La2HfSe5 (Pbam, orthorhombic) / r2SCAN / atomic volume 26 A^3/atom
Re47Sb (P-62m), no spin / r2SCAN / density 20.74 g/cm^3 / N(E_F) 0.765 per eV per atom
CdInBr3 (Pnma, orthorhombic) / r²SCAN+rVV10 / density 5.27 g/cm^3 / energy above the convex hull of competing phases -1 meV per atom / cohesive energy (E_coh) 2.61 eV atom⁻¹
LaTh2GaAs2 (Imm2, orthorhombic) / r2SCAN / density 8.01 g/cm^3 / cohesive energy (E_coh) 5.34 eV atom⁻¹ / N(E_F) 0.339 per eV per atom
Zn2P2O7 (C2/c, monoclinic) / r2SCAN / density 4.15 g/cm^3 / energy above the convex hull of competing phases 6 meV per atom / cohesive energy (E_coh) 4.87 eV atom⁻¹; vs expt.: density = 4.13 g/cm³ (α, single crystal, X-ray density, X-ray diffraction)
Li3Ca3Cu2P2 (R3m, rhombohedral) / r2SCAN / atomic volume 19 A^3/atom
BC2N (R3m, rhombohedral) / r2SCAN / enthalpy of formation -0.4 eV atom⁻¹
hR24-WB3 / r2SCAN / calculated energy band gap 0.0 eV
Re5Si3 (I4/mcm, tetragonal) / r2SCAN / density 15.59 g/cm^3 / energy above the convex hull of competing phases 168 meV per atom / cohesive energy (E_coh) 6.57 eV atom⁻¹ / N(E_F) 0.62 per eV per atom; vs expt.: Re5Si3 (phase not stated): density = 15.44 g/cm³ (X-ray)
NaAlSe2 (I4/mcm, tetragonal) / r2SCAN / magnetization M 0.0 Bohr magnetons per atom
Ge, doped with 10^20.45 cm⁻³ Ga, grown at 600 °C / HSE (25% exact exchange in Si, 33% in Ge) defect energies in mass action (remark: in holes, at the solubility limit) / common logarithm of the doping limit per cubic centimetre 20.46
(dimethylamino)(methyl)(2,2,2-trifluoroethoxy)borane at 375 °C / B3LYP-D3(BJ) saddle energies with OrbMol vibrations in transition-state theory and a hole-coating simulation / log10 of the exposure required for full coverage of the hole, in Pa·s 6.28
Li2SnS3 (C2/m, monoclinic) / r²SCAN+rVV10 / magnetization M 0.0 Bohr magnetons per atom
V2AlC MAX phase (P63/mmc) / r²SCAN+rVV10 / magnetization M 0.0 Bohr magnetons per atom
Li3AuRe4O8F16 (Pmm2, orthorhombic) / r²SCAN+rVV10 / enthalpy of formation -2.2 eV atom⁻¹
CsYHgSe3 (Cmcm) / r²SCAN+rVV10 / magnetization M 0.0 Bohr magnetons per atom
WC/HfO2/SiO2 (t_HfO2 = 2.3 nm, t_SiO2 = 0.7 nm, O plane with 3 N) / PBEsol interface line-up with HSE06 oxide band edges / metal gate EWF 4.33 eV
Th2Ir2In (P4/mbm, tetragonal) / r2SCAN / atomic volume 23 A^3/atom
Sn in Ag at 265 °C / our DFT code (LDA) / solute relaxation volume 5.85 Å^3 / effective attempt frequency 2.29 THz / activation energy for solute diffusion 1.66 eV / log₁₀[D_solute/(cm² s⁻¹)] -17.45
double perovskite Ba2YNbO6 / r2SCAN / density 6.06 g/cm^3 / energy above the convex hull of competing phases -68 meV per atom / cohesive energy (E_coh) 6.56 eV atom⁻¹; vs expt.: density = 6.11 g/cm³
10^17.8 cm⁻³ P-doped ZnTe from growth at 900 °C and anion share 0.35 / HSE (33% exchange) with PBEsol spin-orbit shift / acceptor level above the valence band maximum 0.0447 eV
GaSb, doped with 10^19.35 cm⁻³ Zn, grown at 425 °C with anion share 0.75 and 10^−1 bar of hydrogen, annealed at 425 °C / VASP (PBEsol with hybrid band edges) / log₁₀(p/cm⁻³) 19.35 / acceptor level above the valence band maximum 0.0107 eV / log₁₀ of the concentration of compensating charges in cm⁻³ 14.05 / thermodynamic supersaturation -0.297 eV
Ti5Mn10Al27Pb5 (P4mm, tetragonal), (001)-oriented surface / RPBE / E_ad of O using RPBE -0.34 eV / E_ad of Cl using RPBE -0.67 eV / RPBE adsorption energy difference E_ads(O) − E_ads(Cl) 0.33 eV
Ra3Sc2O6 (Pc, monoclinic) / HSE06 / calculated energy band gap 3.4 eV
Cs3NaW2O8 (P-3m1, trigonal) / DD-r²SCANH with spin-orbit coupling / lowest direct band-to-band transition energy minus band gap in DD-r2SCANH 0.09 eV
LiGeBr3 (R-3, rhombohedral) / r²SCAN+rVV10 / self-trapping energy E_ST of a hole 0.51 eV / self-trapped hole level depth 1.42 eV
SrBiS2F (P4/nmm, tetragonal) / r²SCAN+rVV10 / atomic volume 23 A^3/atom; vs expt.: volume = 22.98 Å³/atom (300 K, diffraction)
CoPt4CuAl2 (Amm2) / r2SCAN / maximum local moment m_max 2.07 μB / volume magnetization μ_0M 0.24 T / magnitude of the spin polarisation of the Fermi-level density of states 32 % / FM stabilisation energy against the most favourable competing order 31 meV per magnetic atom
ReSiN3 (P-3m1) / r²SCAN+rVV10 / magnetization M 0.0 Bohr magnetons per atom
TbNiGe2 (Cmcm, orthorhombic) / r2SCAN / density 8.56 g/cm^3 / energy above the convex hull of competing phases -18 meV per atom / N(E_F) 0.39 per eV per atom
YbSi2 (I41/amd), (103) surface / r²SCAN+rVV10 / work function φ 4.5 eV
TaOI2 (C2/m, monoclinic) / HSE06+D3 / calculated smallest direct band-gap energy E_g,dir 1.87 eV / density 7.32 g/cm^3 / energy above the convex hull of competing phases -20 meV per atom